Simulation summary

With DFT (PBE), we obtain for CdHgTe2 (Pmn21) a volumetric mass density of 6.448 g/cm^3, an average nearest-neighbor distance of 2.871 Å, an a-axis length of 4.688 Å, a cell length b of 8.110 Å, a unit cell dimension c of 7.697 Å and a ⟨dNN⟩ (Te site, 4-fold coordination) of 2.875 Å.
With DFT (PBE), we obtain for rhombohedral GaAlO3 (R-3, No. 148) (R-3 site ordering, fraction of unlike pairs = 62%) a volumetric mass density of 5.094 g/cm^3, an average nearest-neighbor distance of 1.914 Å, an a-axis length of 4.939 Å and a unit cell dimension c of 26.80 Å.
With DFT (PBE), we obtain for tetragonal Cs2PbSnCl6 (P4/mmm, No. 123) a volumetric mass density of 3.636 g/cm^3, an average nearest-neighbor distance of 3.061 Å, an a-axis length of 5.681 Å, a unit cell dimension c of 11.38 Å and a ⟨dNN⟩ (Cl site, 2-fold coordination) of 2.842 Å.
Calculations on MgY4ScIr2 (R-3m) with DFT (PBE) yield a volumetric mass density of 7.376 g/cm^3, an average nearest-neighbor distance of 3.038 Å, an a-axis length of 5.003 Å, a unit cell dimension c of 25.21 Å and a ⟨dNN⟩ (Ir site, 14-fold coordination) of 3.303 Å.
With DFT (PBEsol), we obtain for Ge2ZrHfO6 (Pmm2) a volumetric mass density of 6.203 g/cm^3, an average nearest-neighbor distance of 2.045 Å, an a-axis length of 3.992 Å, a cell length b of 7.986 Å, a unit cell dimension c of 4.291 Å and a ⟨dNN⟩ (Hf site, 3-fold coordination) of 2.007 Å.
With DFT (PBEsol), we obtain for orthorhombic HfTi2SiO8 (Pmm2, No. 25) a volumetric mass density of 5.244 g/cm^3, an average nearest-neighbor distance of 1.877 Å, an a-axis length of 3.732 Å, a cell length b of 3.736 Å, a unit cell dimension c of 9.773 Å and a ⟨dNN⟩ (Si site, 6-fold coordination) of 1.837 Å.
Calculations on tetragonal hafnium silicate (I4_1md, No. 109) with DFT-LDA yield a volumetric mass density of 7.549 g/cm^3, an average nearest-neighbor distance of 1.798 Å, an a-axis length of 6.330 Å, a unit cell dimension c of 5.942 Å and a ⟨dNN⟩ (Hf site, 6-fold coordination) of 2.038 Å. In experiments on HfSiO4 (hafnon (zircon type), I41/amd), the density is 6.97 g/cm³.
With rev-vdW-DF2, we obtain for CdGe2Cl6 (P-3m1) a volumetric mass density of 3.420 g/cm^3, an average nearest-neighbor distance of 2.680 Å, an a-axis length of 3.876 Å, a unit cell dimension c of 17.55 Å and a ⟨dNN⟩ (Cl site, 3-fold coordination) of 2.681 Å.
Calculations on tetragonal Sr2TiHfO6 (P4/mmm, No. 123) with DFT (PBE) yield a volumetric mass density of 6.211 g/cm^3, an average nearest-neighbor distance of 2.152 Å, an a-axis length of 4.064 Å, a unit cell dimension c of 8.054 Å and a ⟨dNN⟩ (Hf site, 6-fold coordination) of 2.055 Å.
With r2SCAN meta-GGA, we obtain for tetragonal BaCaHf2O6 (I4mm, No. 107) a volumetric mass density of 7.342 g/cm^3, an average nearest-neighbor distance of 2.163 Å, an a-axis length of 5.835 Å and a unit cell dimension c of 8.374 Å.
With DFT (PBE), we obtain for tetragonal strontium lanthanum gallate (I4mm, No. 107) a volumetric mass density of 6.242 g/cm^3, an average nearest-neighbor distance of 2.129 Å, an a-axis length of 3.896 Å, a unit cell dimension c of 12.63 Å and a ⟨dNN⟩ (La site, 9-fold coordination) of 2.649 Å. Experimentally, SrLaGaO4 (K2NiF4 type, I4/mmm) has a density of 6.388 g/cm³.
With DFT (PBE), we obtain for trigonal GaAlBi2 (P3m1, No. 156) a volumetric mass density of 6.396 g/cm^3, an average nearest-neighbor distance of 2.786 Å, an a-axis length of 4.548 Å, a unit cell dimension c of 7.460 Å and a ⟨dNN⟩ (Bi site, 4-fold coordination) of 2.789 Å.
With DFT (PBEsol), we obtain for alpha-NaS (P-62m) a volumetric mass density of 2.085 g/cm^3, an average nearest-neighbor distance of 2.505 Å, an a-axis length of 7.594 Å, a unit cell dimension c of 5.267 Å and a shortest Na nearest-neighbor distance of 2.830 Å. When it is measured, the density is 2.01 g/cm³ (α, Na2O2 type) and a = 7.629, c = 5.394 Å (X-ray rotation and powder photographs).
With DFT (PBEsol), we obtain for spinel MgNi2O4 (antiferromagnetic order between adjacent (001) planes) a volumetric mass density of 4.985 g/cm^3 and an average nearest-neighbor distance of 1.914 Å.
Calculations on rhombohedral RuCu3 (R-3m, No. 166) with DFT (PBE) yield a volumetric mass density of 9.648 g/cm^3, an average nearest-neighbor distance of 2.573 Å, an a-axis length of 2.611 Å, a unit cell dimension c of 25.52 Å and a ⟨dNN⟩ (Ru site, 12-fold coordination) of 2.632 Å.
Calculations on trigonal Ag2Al3 (P-3m1, No. 164) with DFT (PBE) yield a volumetric mass density of 5.404 g/cm^3, an average nearest-neighbor distance of 2.615 Å, an a-axis length of 4.396 Å, a unit cell dimension c of 5.448 Å and a ⟨dNN⟩ (Ag site, 11-fold coordination) of 2.837 Å.
Calculations on cubic Hf3SnO8 (P-43m, No. 215) with r2SCAN meta-GGA yield a volumetric mass density of 9.795 g/cm^3, an average nearest-neighbor distance of 2.057 Å, an a-axis length of 5.099 Å and a ⟨dNN⟩ (Sn site, 4-fold coordination) of 1.971 Å.
With rev-vdW-DF2, we obtain for tetragonal barium oxide (P4/nmm, No. 129) a volumetric mass density of 6.349 g/cm^3, an average nearest-neighbor distance of 2.579 Å, an a-axis length of 4.653 Å, a unit cell dimension c of 3.705 Å and a ⟨dNN⟩ (Ba site, 4-fold coordination) of 2.579 Å. Experimentally, BaO (cubic, Fm-3m) has a density of 5.992 g/cm³ (single crystal, 298 K).
With DFT (PBE), we obtain for rhombohedral InAl4AsSb4 (R3m, No. 160) a volumetric mass density of 4.340 g/cm^3, an average nearest-neighbor distance of 2.655 Å, an a-axis length of 4.392 Å, a unit cell dimension c of 53.91 Å and a ⟨dNN⟩ (Al site, 4-fold coordination) of 2.669 Å.
With PBE+D3(BJ), we obtain for rhombohedral indium monotelluride (R3m, No. 160) a volumetric mass density of 5.722 g/cm^3, an average nearest-neighbor distance of 2.825 Å, an a-axis length of 4.324 Å, a unit cell dimension c of 26.07 Å and a ⟨dNN⟩ (Te site, 3-fold coordination) of 2.862 Å. In the lab, InTe (I4/mcm) shows a density of 6.29 g/cm³ (298 K).
With DFT (PBEsol), we obtain for Ge7Sn (Cm) a volumetric mass density of 5.375 g/cm^3, an average nearest-neighbor distance of 2.479 Å, an a-axis length of 15.19 Å, a cell length b of 4.075 Å, a unit cell dimension c of 7.067 Å and a lattice parameter β (conventional cell) of 117.6 deg.
With DFT (PBE), we obtain for tetragonal HfZrTi2O8 (I-4, No. 82) a volumetric mass density of 6.264 g/cm^3, an average nearest-neighbor distance of 1.907 Å, an a-axis length of 4.984 Å, a unit cell dimension c of 10.53 Å and a ⟨dNN⟩ (Ti site, 4-fold coordination) of 1.859 Å.
With DFT (PBE), we obtain for tetragonal Ba2ZrPbO6 (P4/mmm, No. 123) a volumetric mass density of 7.046 g/cm^3, an average nearest-neighbor distance of 2.301 Å, an a-axis length of 4.294 Å, a unit cell dimension c of 8.551 Å and a ⟨dNN⟩ (Zr site, 6-fold coordination) of 2.125 Å.
Calculations on Sr2PbSnO6 (P4/mmm) with DFT (PBEsol) yield a volumetric mass density of 6.942 g/cm^3, an average nearest-neighbor distance of 2.218 Å, an a-axis length of 4.147 Å, a unit cell dimension c of 8.306 Å and a ⟨dNN⟩ (Sr site, 12-fold coordination) of 2.934 Å.